Calculated properties

[GW (G₀W₀@r2SCAN)] (H3O)MgAlF6 (Ima2): calculated band gap = 12.4 eV
[GGA-PBE] EuIn (Pm-3m): density = 7.18 g/cm³, energy above competing phases = -55 meV/atom, cohesive energy = 2.62 eV/atom, states at Fermi level = 1.11 per eV per atom
[r²SCAN] kesterite Cu2ZnSnSe4 (I-4): volume = 23 Å³ per atom [experiment: Cu2ZnSnSe4 (I-42m): volume 22.93 Å³/atom (diffraction)]
[r²SCAN] Ba3Al2Ge3 (P-62m): formation energy = -0.6 eV per atom
[r²SCAN] Ba3GaS4Cl (I4/mcm): formation energy = -2.2 eV per atom
[r2SCAN+U] Ac2CoMnO6 (P4/mmm): net magnetic moment = 0.6 μB per atom
[r2SCAN+rVV10] TlCoF3 (P4/mmm): formation energy = -2.1 eV per atom
[HSE] SbSiI7 (P-3): calculated least direct gap = 2.89 eV
[r²SCAN] SrMnSbF (P4/nmm): volume = 22 Å³ per atom
[r²SCAN] Nb3Bi2 (R-3m): density = 10.31 g/cm³, cohesive energy = 4.76 eV/atom, states at Fermi level = 0.81 per eV per atom
[r²SCAN] Li2MoO4 (Pc), no spin: formation energy = -2.3 eV per atom [experiment: Li2MoO4 (R-3): formation enthalpy -1520 kJ/mol (298.15 K, National Bureau of Standards evaluation of thermochemical measurements)]
[r²SCAN] Mn3IrH (P-4m2): density = 10.33 g/cm³, cohesive energy = 4.07 eV/atom, states at Fermi level = 0.367 per eV per atom
[GGA-PBE] Y2Ni17 (R-3m): net magnetic moment = 0.4 μB per atom [experiment: Y2Ni17 (P63/mmc): saturation moment per atom 0.242 μB (magnetic measurement)]
[r²SCAN] La2InGe2 (P4/mbm): volume = 27 Å³ per atom
[r²SCAN] YNiC2 (Cc): volume = 12 Å³ per atom
[r²SCAN] CeNi2Al4Ge2 (P-3m1): density = 5.44 g/cm³, energy above competing phases = 13 meV/atom, cohesive energy = 4.54 eV/atom, states at Fermi level = 0.25 per eV per atom
[HSE] orthorhombic GeS (Pnma): calculated band gap = 0.9 eV [experiment: band gap 1.77 eV (B16)]
[r²SCAN] Ti2SnB (R-3m): volume = 15 Å³ per atom
[r²SCAN] PaRu2Ga (P6_3/mmc): calculated band gap = 0.0 eV
[r²SCAN] Ca2VO4 (Cmce) (remark: the magnetic order is undecided): largest atomic moment = 0.77 μB, magnetisation = 0.14 T, size of the spin polarisation at Fermi level = 100 %, lead of parallel spins over the best other order = 0.0 meV per magnetic atom
[r2SCAN+rVV10] Na2OsTaO6 (C2/m): density = 7.51 g/cm³, cohesive energy = 5.82 eV/atom, states at Fermi level = 0.059 per eV per atom
[r²SCAN] V2N (Pnma): density = 6.21 g/cm³, energy above competing phases = 29 meV/atom, cohesive energy = 5.78 eV/atom, states at Fermi level = 0.63 per eV per atom [experiment: V2N (P-31m): density 5.99 g/cm³]
[a fit to the RPA's screening (on r2SCAN's bands)] montroydite (HgO) (Pnma): inverse range of the screening = 1.35 Å⁻¹
[r2SCAN+U] Fe2VF6 (C2/m): lead of parallel spins over the best other order = -14 meV per magnetic atom
[r²SCAN] Y2RuAl3 (R-3m): volume = 19 Å³ per atom
[r2SCAN+rVV10] Ta8HgSe (P4mm): net magnetic moment = 0.0 μB per atom
[r²SCAN] TlMnRhSe3 (Cmcm): density = 7.25 g/cm³, energy above competing phases = 77 meV/atom, cohesive energy = 3.63 eV/atom
[r2SCAN+rVV10] Ca5As3H (P6_3/mcm): formation energy = -1.3 eV per atom
[HSEsol] KNbS2 (P6_3/mmc): calculated least direct gap = 1.62 eV, density = 4.23 g/cm³, energy above competing phases = -16 meV/atom
[GGA-PBE] NbIrGe (Pnma): density = 12.49 g/cm³, energy above competing phases = -40 meV/atom, cohesive energy = 6.54 eV/atom, states at Fermi level = 0.24 per eV per atom
[r²SCAN] Th3Pt4Sb4 (I-42m): formation energy = -1.0 eV per atom
[GGA-PBE] Bi2WO6 (Aea2): net magnetic moment = 0.0 μB per atom